Calculated properties

Nd2CuTe4 (neodymium copper telluride) (P21, #4)
functional: r2SCAN+rVV10
mean atomic volume: 29.1 Å3/atom

In32C (indium carbide) (Pm-3m, #221), NSP calculation
functional: r2SCAN
mean atomic volume: 25.7 Å3/atom

CdCaSeS (P3m1, #156)
functional: r2SCAN+rVV10
mean atomic volume: 27.9 Å3/atom

Ga15PtGe4Sb8Te4 (Cm, #8)
functional: r2SCAN+rVV10
mean atomic volume: 27.1 Å3/atom

Sr2CdIn3 intermetallic (Cm, #8)
functional: r2SCAN+rVV10
mean atomic volume: 28.9 Å3/atom

Sr2GaN (strontium gallium nitride) (Pnma, #62)
functional: HSE06
mean atomic volume: 24.5 Å3/atom

Ag4AlF7 (silver aluminum fluoride) (C2/m, #12)
functional: r2SCAN+rVV10
mean atomic volume: 13.1 Å3/atom

Sc8N5 (scandium nitride) (R-3m, #166)
functional: r2SCAN+rVV10
mean atomic volume: 14.4 Å3/atom

Zr16NiAs15 (zirconium nickel arsenide) (Im-3m, #229)
functional: r2SCAN
mean atomic volume: 20.2 Å3/atom

YNi3ZnAl (P-62m)
functional: r2SCAN
mean atomic volume: 14.6 Å3/atom

Al2SnSe (aluminum tin selenide) (I-42d, #122)
functional: r2SCAN
mean atomic volume: 26.9 Å3/atom

ZnPt7(SO4)8 (P-1)
functional: HSE06
mean atomic volume: 15.1 Å3/atom

Mg2ZnBN3 (P63/mmc)
functional: r2SCAN
mean atomic volume: 12.1 Å3/atom

CaAu12 intermetallic (I4/mmm, #139)
functional: r2SCAN
mean atomic volume: 19.2 Å3/atom

Fe14InSi (P4/mmm)
functional: r2SCAN
mean atomic volume: 12.4 Å3/atom

SrTmF5 (strontium thulium fluoride) (C2/c, #15)
functional: r2SCAN
mean atomic volume: 13.2 Å3/atom

RbGdHgSe3 (Cmcm)
functional: r2SCAN
mean atomic volume: 30.6 Å3/atom

La12Ni6O25 (C222)
functional: r2SCAN
mean atomic volume: 13.2 Å3/atom

La31Cr intermetallic (Pm-3m, #221)
functional: PBEsol
mean atomic volume: 32.9 Å3/atom

Ag8InAs7Se16 (P-1), no spin
functional: r2SCANh
mean atomic volume: 23.2 Å3/atom

Sr2Pb intermetallic (Pnma, #62)
functional: r2SCAN+rVV10
mean atomic volume: 38.4 Å3/atom
experiment: volume 38.47 Å³/atom (diffraction)

MoCdTeO6 (P-421m, #113)
functional: r2SCAN+D4
mean atomic volume: 14.0 Å3/atom
experiment: volume 14.07 Å³/atom (293 K, diffraction)

AgMg2InS4 (silver magnesium indium sulfide) (Pmn21, #31)
functional: r2SCAN+rVV10
mean atomic volume: 23.4 Å3/atom

CrYTeO6 (P-31c, #163)
functional: r2SCAN
mean atomic volume: 12.3 Å3/atom